First-principles data

Y4Ga5Ge (C2/m) | DFT (r2SCAN) | density of states within about 0.2 eV of the Fermi level: 0.672 states/eV per atom
Rh6PdCu (C2/m) | hybrid DFT (HSE06) | density of states within about 0.2 eV of the Fermi level: 0.919 states/eV per atom
ordered LaNiSn0.5Si0.5As (P4mm), (001) biaxial strain, ε = -1% | hybrid DFT (HSE06) | density of states within about 0.2 eV of the Fermi level: 0.439 states/eV per atom | energy relative to the unstrained cell: 2.161 meV/atom | mean in-plane stress, positive in tension: -1.412 GPa
YFeIrSi2 (I-4m2), -1% biaxial strain in the (001) plane | r²SCAN+rVV10 | density of states within about 0.2 eV of the Fermi level: 0.427 states/eV per atom | energy relative to the unstrained cell: 3.517 meV/atom | mean in-plane stress, positive in tension: -3.556 GPa
Fe7Ni2 (P-3m1), (0001) biaxial strain, ε = +3.6% | rVV10 | density of states within about 0.2 eV of the Fermi level: 1.108 states/eV per atom | spin polarisation near the Fermi level: -66.72 % | largest spin moment on one atom: 2.757 μB | magnetocrystalline anisotropy (positive for an easy axis): -0.032 meV/atom | magnetocrystalline anisotropy per volume (positive for an easy axis): -0.414 MJ/m³ | orbital moment of the most magnetic element: 0.062 μB
TiCoGe (P-62m), at a pressure of 5 GPa | DFT (LDA) | density of states within about 0.2 eV of the Fermi level: 0.901 states/eV per atom | largest spin moment on one atom: 0.000 μB
HfRh5 (Cmmm), at a pressure of 8 GPa | OFR2 | density of states within about 0.2 eV of the Fermi level: 1.079 states/eV per atom
Y5Cu4Al (P4/mmm) | r²SCAN+SOC | density of states within about 0.2 eV of the Fermi level: 0.584 states/eV per atom
Cu3AsS4 (P-43m) | PBEsol+D3(BJ) | density of states within about 0.2 eV of the Fermi level: 0.320 states/eV per atom
Ca2MgCu2 (Immm) | DFT-PBEsol | density of states within about 0.2 eV of the Fermi level: 0.597 states/eV per atom | shear modulus (Hill average): 19.41 GPa | Young's modulus (Hill average): 50.67 GPa | Poisson's ratio (Hill average): 0.305 | longitudinal speed of sound in a polycrystal: 4.470 km/s | transverse speed of sound in a polycrystal: 2.368 km/s
Zr2GaSe4 (P2/m) | DFT (r2SCAN) | density of states within about 0.2 eV of the Fermi level: 0.370 states/eV per atom
MnRuRhGe (F-43m), (001) biaxial strain, ε = -3% | rMS-RPBEl | density of states within about 0.2 eV of the Fermi level: 0.547 states/eV per atom | mean Fermi velocity: 2.640 10⁵ m/s | spin polarisation near the Fermi level: 93.15 % | largest spin moment on one atom: 3.464 μB
IrCo4Ni (P3m1) | MS-PBEl | density of states within about 0.2 eV of the Fermi level: 0.922 states/eV per atom | spin polarisation near the Fermi level: -42.40 % | largest spin moment on one atom: 1.912 μB
Mn4AuC2As (P-6m2) | DFT-PBEsol (remark: doubtful) | density of states within about 0.2 eV of the Fermi level: 0.479 states/eV per atom
ordered Na0.5Li0.5RuSe3 (C2) | DFT (LDA) | density of states within about 0.2 eV of the Fermi level: 0.292 states/eV per atom
CoSi2 (C2/m) | DFT (r2SCAN) | density of states within about 0.2 eV of the Fermi level: 0.385 states/eV per atom | energy relative to the I4/mcm structure: -28.94 meV/atom
Ba2Pt3CuSn4 (P-4m2), under uniaxial strain of +4.5% in the [001] direction | AM05 | density of states within about 0.2 eV of the Fermi level: 0.522 states/eV per atom
LaAu4Zn3 (P4/mmm) | r²SCAN+D3(BJ)-ATM+SOC | density of states within about 0.2 eV of the Fermi level: 0.457 states/eV per atom
UGe2 (Cmmm), +4.5% biaxial strain in the (100) plane | hybrid DFT (HSE06) | density of states within about 0.2 eV of the Fermi level: 0.421 states/eV per atom | spin polarisation near the Fermi level: 10.00 % | largest spin moment on one atom: 1.825 μB [experiment: unstrained UGe2 (orthorhombic, Cmmm): ordered moment = 1.5 μB (single crystal, for U)]
HfAu4Cd (C2/m) | GAM | density of states within about 0.2 eV of the Fermi level: 0.352 states/eV per atom
RuRh2CoAl4 (R-3m) | LAK | density of states within about 0.2 eV of the Fermi level: 0.164 states/eV per atom
Cd3In2Al (Cmmm), (001) in-plane biaxial strain of -3.6%, no out-of-plane cell relaxation | BEEF-vdW | density of states within about 0.2 eV of the Fermi level: 0.360 states/eV per atom
HfPd (P4/nmm), (110) biaxial strain, ε = +3% | DFT (r2SCAN) | density of states within about 0.2 eV of the Fermi level: 0.849 states/eV per atom | mean Fermi velocity: 2.362 10⁵ m/s | energy relative to the unstrained cell: 26.53 meV/atom | mean in-plane stress, positive in tension: 7.159 GPa
Cu3Sn (P6_3/mmc) | OFR2 (remark: doubtful) | density of states within about 0.2 eV of the Fermi level: 0.290 states/eV per atom
AgRu7 (Fm-3m), fixed AgAl7 cell | DFT-PBEsol | density of states within about 0.2 eV of the Fermi level: 1.679 states/eV per atom
CuAg5Sn2 (Pm), -1.5% uniaxial strain along [001] | DFT (LDA) | density of states within about 0.2 eV of the Fermi level: 0.273 states/eV per atom
Bi2FeAlO6 (P4/mmm) | PBEsol+SOC | density of states within about 0.2 eV of the Fermi level: 0.442 states/eV per atom | largest spin moment on one atom: 1.368 μB | largest orbital moment on one atom, in size: 0.039 μB
Al (Fm-3m), [001]–[110] shear strain: +3.38% | PBEsol+D3(BJ) | density of states within about 0.2 eV of the Fermi level: 0.374 states/eV per atom | mean Fermi velocity: 14.68 10⁵ m/s | energy relative to the unstrained cell: 3.347 meV/atom | shear stress: 2.322 GPa
Hf3Ta3Si4 (Amm2), fixed Ti3Ta3Si4 cell | LAK | density of states within about 0.2 eV of the Fermi level: 0.244 states/eV per atom
Y4PtAl3 (Pmm2) | TPSS | density of states within about 0.2 eV of the Fermi level: 0.831 states/eV per atom
ordered W0.5Mo0.5Ge0.5Si1.5 (P4mm), (001) biaxial strain, ε = +1.5% | DFT (r2SCAN) | density of states within about 0.2 eV of the Fermi level: 0.078 states/eV per atom | energy relative to the unstrained cell: 9.102 meV/atom | mean in-plane stress, positive in tension: 6.919 GPa
ZrSnSe4 (P2/m) | rev-vdW-DF2 | density of states within about 0.2 eV of the Fermi level: 0.291 states/eV per atom